HSE06@PBE predicts that zinc-blende CdS in F-43m (+3.6% uniaxial strain along [111]) has a computed electronic band gap of 1.9 eV. When unstrained CdS (zincblende, F-43m) is measured, the band gap is 2.53 eV.
PBEsol predicts that zinc monoxide (remark: without LO-TO splitting) has a maximum zone-center phonon frequency (no LO-TO splitting) of 535 cm-1. In experiments on ZnO (P63mc), the highest zone-centre phonon is 551.7 cm⁻¹ (single crystal, 10 K, inelastic neutron scattering).
PET-OMat-S (machine-learned potential) predicts that ZrWN in P3m1 has a mean atomic volume of 14 Å³/atom.
PBE predicts that yttrium hexaboride in Pm-3m has a computed electronic band gap of 0.0 eV.
PBEsol predicts that Ruddlesden-Popper Sr2TiO4 in I4/mmm (at 8 GPa) has a mean atomic volume of 13 Å³/atom. In experiments on Sr2TiO4 (I4/mmm) at ambient pressure, the volume is 13.58 Å³/atom (diffraction).
PBEsol gives cubic Laves phase YRh2 an average DOS within approximately ±0.2 eV of the Fermi level of 0.556 states/eV per atom, an unscreened plasma energy averaged over polarisation directions of 3.598 eV and an orientation-averaged ρλ product of 16.54 10⁻¹⁶ Ω m².
PET-OMAD-S (machine-learned potential) gives MgBeSe2 in P3m1 a formation enthalpy of -0.9 eV/atom.
vdW-DF predicts that magnesium monoxide (+2% biaxial strain in the (110) plane) has an E_strained − E_unstrained of 8.440 meV/atom and a mean in-plane normal stress in the tension-positive convention of 6.508 GPa.